Simulation summary

Within GGA-PBEsol, Cd2HgS3 (space group I-4m2, no. 119) is found to have a volume per atom of 24.9 A^3/atom.

cubic BaCl2 (+0.75% [001] uniaxial strain) was studied in LDA, where its volume per atom equals 30.4 A^3/atom. Experiment gives unstrained BaCl2 (Fm-3m) a volume of 32.95 Å³/atom (diffraction).

Within GGA-PBE, GeO6Si2 (space group C2, no. 5) (biaxially strained by +1.6% in the (001) plane) is found to have a volume per atom of 14.0 A^3/atom.

FeLiP (space group P4/nmm, no. 129) (+1.5% [110] uniaxial strain) was studied in PET-OMAD-S (machine-learned potential), where its volume per atom equals 13.0 A^3/atom.

Within GGA-PBEsol, CdHg2Te3 (space group P3m1, no. 156) is found to have a volume per atom of 34.5 A^3/atom.

Within MACE-MPA-0 (machine-learned potential), CrF12K4Pt (space group R-3m, no. 166) (biaxially strained by +1% in the (0001) plane) is found to have a volume per atom of 17.8 A^3/atom.

Within GGA-PBE, AuCu2Sn (space group F-43m, no. 216) is found to have a volume per atom of 16.6 A^3/atom.

Within GGA-PBE, B20 OsSi is found to have a volume per atom of 13.7 A^3/atom. Experiment gives it a volume of 13.22 Å³/atom (diffraction).